Q: What does PET-MAD-S 1.6 (machine-learned potential) give for monoclinic In₂B₃N₅ (space group C2, no. 5)?
A: The Voigt–Reuss–Hill shear modulus is 103.3 GPa, the E_VRH is 265.6 GPa, the VRH Poisson's ratio is 0.285, the longitudinal sound velocity vl (polycrystalline) is 7.604 km/s, the polycrystalline transverse sound velocity is 4.166 km/s and the θD from the mean sound velocity is 658.4 K.

Q: What does SevenNet-l3i5 (machine-learned potential) give for Zr3CN2 (space group C2/m) (C2/m order with 44% unlike pairs)?
A: The Voigt–Reuss–Hill shear modulus is 125.9 GPa, the E_VRH is 320.2 GPa, the VRH Poisson's ratio is 0.271, the longitudinal sound velocity vl (polycrystalline) is 7.630 km/s, the polycrystalline transverse sound velocity is 4.274 km/s and the θD from the mean sound velocity is 608.8 K.

Q: What does PBE give for hexagonal ordered Cd₀.₅Zn₀.₅O (space group P6̄m2, no. 187)?
A: The Voigt–Reuss–Hill shear modulus is 26.94 GPa, the E_VRH is 74.95 GPa, the elastic stiffness c11 is 150.4 GPa, the elastic stiffness c12 is 119.3 GPa, the elastic stiffness c13 is 88.50 GPa and the elastic stiffness c33 is 144.0 GPa.

When Ta (Im-3m) is measured, the shear modulus is 69.2 GPa (bcc), the Young's modulus is 190 GPa (bcc, 293 K), the C11 is 266.7 GPa (single crystal, 300 K), the C12 is 161 GPa (single crystal, 300 K), the C44 is 82.6 GPa (single crystal) and the Poisson's ratio is 0.342 (bcc).
Q: What does SevenNet-l3i5 (machine-learned potential) give for cubic tantalum (space group Im3̄m, no. 229)?
A: The Voigt–Reuss–Hill shear modulus is 21.32 GPa, the E_VRH is 61.72 GPa, the elastic stiffness c11 is 235.1 GPa, the elastic stiffness c12 is 177.7 GPa, the elastic stiffness c44 is 17.44 GPa and the VRH Poisson's ratio is 0.448.

Q: What does PET-MAD-S 1.6 (machine-learned potential) give for orthorhombic Li₂Ca₂SbAs (space group Pmm2, no. 25)?
A: The Voigt–Reuss–Hill shear modulus is 25.84 GPa, the E_VRH is 63.83 GPa, the VRH Poisson's ratio is 0.235, the longitudinal sound velocity vl (polycrystalline) is 4.665 km/s, the polycrystalline transverse sound velocity is 2.745 km/s and the θD from the mean sound velocity is 316.4 K.

Task: estimate the SevenNet-0 (machine-learned potential) result for monoclinic Co₂Ni₂GeSi₃ (space group Pm, no. 6).
Answer: Voigt–Reuss–Hill shear modulus 44.21 GPa, E_VRH 122.2 GPa, VRH Poisson's ratio 0.383, longitudinal sound velocity vl (polycrystalline) 5.920 km/s, polycrystalline transverse sound velocity 2.583 km/s and θD from the mean sound velocity 376.4 K

Task: estimate the PET-OMat-S (machine-learned potential) result for K4PtPd (space group R-3m).
Answer: Voigt–Reuss–Hill shear modulus 4.86 GPa, E_VRH 12.95 GPa, elastic stiffness c11 18.34 GPa, elastic stiffness c12 9.48 GPa, elastic stiffness c13 10.48 GPa and elastic stiffness c33 18.86 GPa

Q: What does PET-OMat-S (machine-learned potential) give for hexagonal Rb₂CdHfTe₄ (space group P6̄m2, no. 187)?
A: The Voigt–Reuss–Hill shear modulus is 3.75 GPa, the E_VRH is 10.38 GPa, the elastic stiffness c11 is 29.95 GPa, the elastic stiffness c12 is 27.20 GPa, the elastic stiffness c13 is 6.79 GPa and the elastic stiffness c33 is 13.81 GPa.

Experimentally, SiO2 (amorphous) has a Poisson's ratio of 0.17 (glass) and a longitudinal speed of sound of 5.96 km/s (typical value for silica optical fibre). Experimentally, SiO2 (amorphous, fused quartz) has a transverse speed of sound of 3764 m/s, or 3.764 km/s. Experimentally, SiO2 (quartz, P3121) has a shear modulus of 29.47 GPa (single crystal, for shear mode of quartz microbalance plate, not isotropic average) and a Young's modulus of 76 GPa (single crystal, whisker, along whisker axis).
Task: estimate the PBEsol result for seifertite (silica) (space group Pbcn, no. 60).
Answer: Voigt–Reuss–Hill shear modulus 221.9 GPa, E_VRH 537.6 GPa, VRH Poisson's ratio 0.211, longitudinal sound velocity vl (polycrystalline) 11.87 km/s and polycrystalline transverse sound velocity 7.179 km/s

Measurements on NiF2 (P42/mnm) find a shear modulus of 45.9 GPa (rutile, 300 K, Hill average from single-crystal elastic constants, ultrasonic pulse).
Task: estimate the PBEsol result for rutile nickel fluoride (space group P4₂/mnm, no. 136) (remark: doubtful).
Answer: Voigt–Reuss–Hill shear modulus 41.02 GPa and E_VRH 111.1 GPa

Task: estimate the PET-MAD-S 1.6 (machine-learned potential) result for tetragonal YAlN₂ (space group P4/mmm, no. 123).
Answer: Voigt–Reuss–Hill shear modulus 139.4 GPa, E_VRH 330.4 GPa, elastic stiffness c11 367.7 GPa, elastic stiffness c12 66.67 GPa, elastic stiffness c13 87.52 GPa and elastic stiffness c33 356.1 GPa

Q: What does SevenNet-0 (machine-learned potential) give for trigonal GaAlBAs₃ (space group P3m1, no. 156)?
A: The Voigt–Reuss–Hill shear modulus is 32.49 GPa, the E_VRH is 84.71 GPa, the elastic stiffness c11 is 108.4 GPa, the elastic stiffness c12 is 47.84 GPa, the elastic stiffness c13 is 45.69 GPa and the elastic stiffness c33 is 159.9 GPa.

Task: estimate the SevenNet-0 (machine-learned potential) result for Sr2TiMnO6 (space group Fm-3m) (remark: not the ground state).
Answer: Voigt–Reuss–Hill shear modulus 81.54 GPa, E_VRH 202.4 GPa, elastic stiffness c11 232.3 GPa, elastic stiffness c12 79.41 GPa, elastic stiffness c44 85.15 GPa and VRH Poisson's ratio 0.241

Experimentally, Li (Im-3m) has a shear modulus of 4.2 GPa (β (bcc, A2)), a Young's modulus of 11.5 GPa (bcc), a C11 of 13.3 GPa (298 K, EBSD-coupled nanoindentation), a C12 of 11.44 GPa (bcc, single crystal, 298 K) and a C44 of 8.78 GPa (bcc, single crystal, 298 K).
Task: estimate the PET-OMat-S (machine-learned potential) result for body-centered cubic lithium (starting from the I4̄3d structure).
Answer: Voigt–Reuss–Hill shear modulus 3.77 GPa, E_VRH 10.32 GPa, elastic stiffness c11 13.96 GPa, elastic stiffness c12 12.72 GPa, elastic stiffness c44 9.79 GPa and energy relative to the body-centred cubic (bcc) structure 0.00 meV per atom

Task: estimate the SevenNet-l3i5 (machine-learned potential) result for monoclinic ordered PdGe₀.₂₅Si₀.₇₅ (space group Pm, no. 6).
Answer: Voigt–Reuss–Hill shear modulus 32.36 GPa, E_VRH 90.39 GPa, VRH Poisson's ratio 0.397, longitudinal sound velocity vl (polycrystalline) 4.925 km/s, polycrystalline transverse sound velocity 2.039 km/s and θD from the mean sound velocity 275.3 K

Task: estimate the r²SCAN result for YScO3 (space group R-3).
Answer: Voigt–Reuss–Hill shear modulus 73.17 GPa, E_VRH 191.3 GPa, elastic stiffness c11 291.3 GPa, elastic stiffness c12 145.0 GPa and elastic stiffness c13 104.8 GPa

Q: What does PET-OMat-S (machine-learned potential) give for hexagonal ZrScInC (space group P6̄m2, no. 187)?
A: The Voigt–Reuss–Hill shear modulus is 54.55 GPa, the E_VRH is 135.7 GPa, the elastic stiffness c11 is 189.3 GPa, the elastic stiffness c12 is 61.76 GPa, the elastic stiffness c13 is 42.14 GPa and the elastic stiffness c33 is 137.9 GPa.

Q: What does PET-OMat-S (machine-learned potential) give for monoclinic Cd₃SSeTe (space group Cc, no. 9)?
A: The Voigt–Reuss–Hill shear modulus is 15.20 GPa, the E_VRH is 40.83 GPa, the maximum phonon frequency at Γ (simulation cell) is 249.3 cm⁻¹ and the energy relative to the Cm ordering with 71% unlike pairs is -0.370 meV per atom.

Task: estimate the SevenNet-0 (machine-learned potential) result for Na2PtC2 (space group P-3m1).
Answer: Voigt–Reuss–Hill shear modulus 19.57 GPa, E_VRH 49.56 GPa, elastic stiffness c11 42.94 GPa, elastic stiffness c12 16.09 GPa, elastic stiffness c13 -2.17 GPa and elastic stiffness c33 289.2 GPa

Q: What does PET-OMat-S (machine-learned potential) give for rhombohedral NaTiNCl (space group R3m, no. 160)?
A: The Voigt–Reuss–Hill shear modulus is 37.63 GPa, the E_VRH is 95.32 GPa, the elastic stiffness c11 is 146.5 GPa, the elastic stiffness c12 is 52.21 GPa, the elastic stiffness c13 is 26.19 GPa and the elastic stiffness c33 is 118.9 GPa.

Task: estimate the MACE-MPA-0 (machine-learned potential) result for Al3As2Sb (space group P3m1) (on the lattice of Ga3As2Sb).
Answer: Voigt–Reuss–Hill shear modulus 28.45 GPa, E_VRH 73.62 GPa, elastic stiffness c11 101.8 GPa, elastic stiffness c12 38.20 GPa, elastic stiffness c13 35.25 GPa and elastic stiffness c33 114.7 GPa

Task: estimate the SevenNet-0 (machine-learned potential) result for cubic chromium(II) selenide (space group Fm3̄m, no. 225) (at 3 GPa).
Answer: Voigt–Reuss–Hill shear modulus 19.81 GPa, E_VRH 52.49 GPa, elastic stiffness c11 65.94 GPa, elastic stiffness c12 42.02 GPa, elastic stiffness c44 27.78 GPa and VRH Poisson's ratio 0.325

Task: estimate the PET-OMAD-S+D3(BJ) (machine-learned potential) result for monoclinic ordered SnS₁.₇₅Se₀.₂₅ (space group Pm, no. 6).
Answer: Voigt–Reuss–Hill shear modulus 26.61 GPa, E_VRH 66.39 GPa and VRH Poisson's ratio 0.247

Q: What does PET-OMAD-S (machine-learned potential) give for orthorhombic TiTaNbRu₃ (space group Pmm2, no. 25)?
A: The Voigt–Reuss–Hill shear modulus is 54.33 GPa and the E_VRH is 151.2 GPa.